formula, space group, case, method, remark, result, experiment
Hf4TeS, P-6m2, P-6m2 order with 0% unlike pairs, PET-OMAD-S (machine-learned potential), -, atomic volume 21 Å^3/atom, -
HfTe5, "Cmcm, #63", -1.5% uniaxial strain along [001], B1WC, -, calculated direct band gap 0.292 eV, "unstrained HfTe5 (Cmcm): band gap 0.01 eV (single crystal, 15 K, ARPES)"
ScYO3, "Pnma, #62", +1.5% uniaxial strain along [100], v2-sregTM, -, onset of the high-absorption region (α ≥ 10/μm) 5.002 eV; spectral reflectance at 589 nm 14.16 %; index of refraction at 589 nm 2.207; optical extinction coefficient at a wavelength of 589 nm 0.000; index of refraction at 193 nm 2.603; optical extinction coefficient at a wavelength of 193 nm 1.228, -
SnCd2Sr3Ge, "C2/c, #15", -, r2SCAN, -, ΔHf -0.6 eV per atom, -
IrMnZr, "Imma, #74", -0.75% biaxial strain in the (001) plane, PBEsol, -, net spin moment 0.0 μ_B/atom, -
Zr3PbBa2O9, "C2, #5", -, HSE06, -, calculated direct band gap 5.154 eV, -
LaSb, P4/mmm, on the lattice of PuSb, OFR2, -, average DOS within approximately ±0.2 eV of the Fermi level 0.827 states/eV per atom; average Fermi velocity 3.375 10⁵ m/s, -
L10 FeNi, -, -, RPA@PBEsol, not the ground state; doubtful: it includes the strain energy of another functional's geometry, ΔHf 0.0 eV per atom, -
AlScMg2, "I4/mmm, #139", -, PBEsol, -, atomic volume 20 Å^3/atom, -
WIr2Co, Ama2, -, PBEsol, -, bulk modulus B0 359 GPa, -
BiNbO4, Cmc21, +1% uniaxial strain along [100], r2SCAN, -, hole effective mass (harmonic mean over directions) 1.432 m_0; elastic strain energy 1.199 meV atom⁻¹; stress along the uniaxial loading direction (positive for tension) 2.876 GPa, -
HfVPt2Se8, P2/m, no spin, rVV10, -, atomic volume 23 Å^3/atom, -
ZnCaAsI, "R-3m, #166", -, LDA, -, effective mass of electrons 0.14 m_0, -
C10H12N4O5Se, "P1, #1", -, rVV10, doubtful: two programs disagree under rVV10, effective mass of electrons 6.72 m_0, -
Sr2SH2, "I4/mmm, #139", -, PET-MAD-S 1.6 (machine-learned potential), -, GH 28.12 GPa; E_VRH 70.73 GPa; single-crystal elastic constant C11 127.7 GPa; single-crystal elastic constant C12 4.76 GPa; single-crystal elastic constant C13 17.56 GPa; single-crystal elastic constant C33 102.7 GPa, -
C10H24Cu2N4O8, "P-1, #2", at 1 GPa, r2SCAN+D3(BJ), not the ground state, net spin moment 0.0 μ_B/atom, -
BaB2F8, "P-3m1, #164", on the lattice of SrB2F8, HSE06, -, calculated direct band gap 10.60 eV, -
chalcopyrite ZnSiP2, "I-42d, #122", "+1.6% biaxial strain in the (001) plane, other dimensions held", r2SCAN50, -, calculated band-gap energy 4.1 eV, "unstrained ZnSiP2 (chalcopyrite, I-42d): band gap 2.1 eV"
Hf2SnSrO6, "R3, #146", -, SCAN, -, atomic volume 16 Å^3/atom, -
Sn2CoFe4, "R-3m, #166", at 12 GPa, LAK, -, net spin moment 1.7 μ_B/atom, -
TeAsI, "P3m1, #156", -, rev-vdW-DF2, -, ΔHf -0.3 eV per atom, -
InPS2Se2, "P1, #1", -, rev-vdW-DF2, -, atomic volume 26 Å^3/atom, -
In5AlP3Sb3, P3m1, -, r2SCAN, -, ΔHf -0.3 eV per atom, -
Cu5Lu, "P6/mmm, #191", -, PBEsol, -, ΔHf -0.2 eV per atom, "Cu5Lu (F-43m): formation enthalpy -112.8 kJ/mol, or -0.1948 eV/atom (powder, direct synthesis calorimetry)"